Within DFT-r2SCAN, Ti4Ru3Pd (Pmmm) is found to have a C11 of 356 GPa, a C12 of 149 GPa, a C13 of 143 GPa, a C22 of 322 GPa, a C23 of 150 GPa and a C33 of 328 GPa.
Au13Ga2 (P-1) was studied in DFT-r2SCAN, where its zz component of the Ga electric-field-gradient tensor in its principal axis system equals 2.59 ×10²¹ V/m², its Ga-site field-gradient asymmetry parameter equals 0.85, its modulus of the gallium nuclear quadrupole coupling e²Qq/h equals 10.7 MHz and its max. NQR freq. (Ga) equals 5.95 MHz.
Within DFT-r2SCAN, trigonal SnTaNbO6 (P-31c) is found to have a nearest-neighbour Nb–O distance of 1.99 angstrom, a nearest-neighbour Ta–O distance of 1.99 angstrom and a nearest-neighbour Sn–O distance of 2.50 angstrom.
Within DFT-r2SCAN, hexagonal Pr5Ge3C (P6_3/mcm) is found to have a mean Bader atomic volume of praseodymium of 22.6 Å3, a mean Bader atomic volume of germanium of 34.9 Å3 and a mean Bader atomic volume of carbon of 18.6 Å3.
orthorhombic BaMg2Sb2 (Pnma) was studied in r2SCAN+rVV10, where its cell volume per atom equals 31.4 A^3/atom. Measurements on BaMg2Sb2 (P-3m1) find a volume of 31.92 Å³/atom (diffraction).
Within r2SCAN+U, SrLaMnSbO6 (Pc) is found to have a C11 of 236 GPa, a C12 of 103 GPa, a C13 of 111 GPa, a C22 of 204 GPa, a C23 of 99.2 GPa and a C33 of 221 GPa.
monoclinic CsLiMg2Cl6 (C2/c) was studied in r2SCAN+rVV10, where its E_form equals -2.14 eV/atom.
Within DFT-r2SCAN, HfCuGe (I4/mmm) is found to have a rigidity modulus of 87.1 GPa, an elastic modulus (E) of 218 GPa, a lateral contraction ratio ν of 0.25, a crystal density of 11 g/cc, a B of 148 GPa and a universal anisotropy of 0.40.
monoclinic Sr3Ga2Ge4 (C2/m) was studied in DFT-r2SCAN, where its C46 equals -1.7 GPa.
tetragonal K3NpF8 (I4/mmm) was studied in r2SCAN+U, where its E_hull equals 0.0 meV per atom and its crystal density equals 4.13 g/cc.
monoclinic Ba2N2I (C2/c) was studied in r2SCAN+rVV10, where its zz component of the Ba electric-field-gradient tensor in its principal axis system equals 4.20 ×10²¹ V/m², its Ba-site field-gradient asymmetry parameter equals 0.90, its modulus of the barium nuclear quadrupole coupling e²Qq/h equals 24.0 MHz, its max. NQR freq. (Ba) equals 13.5 MHz, its zz component of the N electric-field-gradient tensor in its principal axis system equals -4.74 ×10²¹ V/m² and its N-site field-gradient asymmetry parameter equals 0.52.
tetragonal Sc3Rh2 (P4/mmm) was studied in DFT-r2SCAN, where its electronic DOS at the Fermi energy equals 0.47 per eV per atom.
monoclinic Ba3Au2Sn2 (C2/m) was studied in DFT-r2SCAN, where its colour parameter L* equals 71, its a* coordinate in CIELAB color space equals -2, its CIELAB b* equals 4 and its C* value in CIELAB color space equals 5.
ZrTi2AuC (P4/mmm) was studied in DFT-r2SCAN, where its imaginary dielectric function ε2 (interband only) at 3 eV equals 11 and its imaginary dielectric function ε2 (interband only) at 5 eV equals 9.3.
Within DFT-r2SCAN, trigonal Rh7Pt2 (P-31m) is found to have a PDOS(EF) of rhodium 4d orbitals per eV per atom of Rh of 1.57 and a PDOS(EF) of platinum 5d orbitals per eV per atom of Pt of 1.00.
Within DFT-r2SCAN, tetragonal Zr5Ru4Ir (P4/mmm) is found to have an absorption cross section per unit volume of a small sphere in water from 400 to 700 nm of 11 μm²/μm³ and an absorption cross section per unit volume of a small sphere in water from 700 to 1350 nm of 5.2 μm²/μm³.
Within r2SCAN+rVV10, monoclinic Cs3LaAc2Te6 (C2/m) is found to have a zz component of the La electric-field-gradient tensor in its principal axis system of 1.69 ×10²¹ V/m², a La-site field-gradient asymmetry parameter of 0.09, a modulus of the lanthanum nuclear quadrupole coupling e²Qq/h of 8.41 MHz, a max. NQR freq. (La) of 1.80 MHz, a zz component of the Ac electric-field-gradient tensor in its principal axis system of 5.95 ×10²¹ V/m² and an Ac-site field-gradient asymmetry parameter of 0.03.
Within DFT-r2SCAN, orthorhombic Yb2CuGe6 (Amm2) is found to have a (ρλ)_max (worst transport axis) of 46.0 ×10⁻¹⁶ Ω m².
Within DFT-r2SCAN, orthorhombic Ni2PtAu (Pmmm) is found to have a mean Bader atomic volume of nickel of 10.4 Å3, a mean Bader atomic volume of platinum of 16.6 Å3 and a mean Bader atomic volume of gold of 17.3 Å3.
Within DFT-r2SCAN, monoclinic SrMg3In2 (C2/m) is found to have a mean Bader atomic volume of strontium of 23.0 Å3, a mean Bader atomic volume of magnesium of 11.0 Å3 and a mean Bader atomic volume of indium of 54.6 Å3.
Within DFT-r2SCAN, FeCo5Ge3 (P63/mcm) is found to have a PDOS(EF) of iron 3d orbitals per eV per atom of Fe of 0.54, a PDOS(EF) of cobalt 3d orbitals per eV per atom of Co of 0.60, a PDOS(EF) of germanium 4s orbitals per eV per atom of Ge of 0.017 and a PDOS(EF) of germanium 4p orbitals per eV per atom of Ge of 0.14.
Within DFT-r2SCAN, monoclinic Ce2NbWN6 (P2_1/c) is found to have an E_form of -1.32 eV/atom.
Within r2SCAN+rVV10, rhombohedral Sn4GeTe4Se (R3m) is found to have an E_form of -0.25 eV/atom.
orthorhombic CaMg7Cu5 (Imm2) was studied in DFT-r2SCAN, where its average QTAIM charge of Ca equals 1.30 e, its average QTAIM charge of Mg equals 1.27 e and its average QTAIM charge of Cu equals -2.04 e.
Within DFT-r2SCAN, tetragonal LaNiRhAs2 (P4/nmm) is found to have a mean Bader atomic volume of lanthanum of 20.2 Å3, a mean Bader atomic volume of nickel of 13.0 Å3, a mean Bader atomic volume of rhodium of 18.0 Å3 and a mean Bader atomic volume of arsenic of 18.5 Å3.
Zr2GaC MAX phase was studied in DFT-r2SCAN, where its modulus of the gallium nuclear quadrupole coupling e²Qq/h equals 71.8 MHz, its max. NQR freq. (Ga) equals 35.9 MHz, its zz component of the C electric-field-gradient tensor in its principal axis system equals 0.20 ×10²¹ V/m² and its C-site field-gradient asymmetry parameter equals 0.00.
AgAu7 (Fm-3m) was studied in DFT-r2SCAN, where its zz component of the Ag electric-field-gradient tensor in its principal axis system equals 0.00 ×10²¹ V/m².
orthorhombic MgRuSi (Fmmm) was studied in DFT-r2SCAN, where its ε′(633 nm) equals 7.9 and its dielectric loss factor ε″ at 633 nm wavelength equals 8.5.
orthorhombic La3ScS6 (Pnnm) was studied in DFT-r2SCAN, where its E_form equals -2.45 eV/atom.
rhombohedral La7SbBr12 (R-3) was studied in r2SCAN+rVV10, where its computed bandgap energy equals 0.00 eV.
rhombohedral Hf3Pt4 (R-3) was studied in DFT-r2SCAN, where its C15 equals 9.9 GPa.
Within DFT-r2SCAN, Mg2Ir2Ga (P4/mbm) is found to have a computed bandgap energy of 0.00 eV.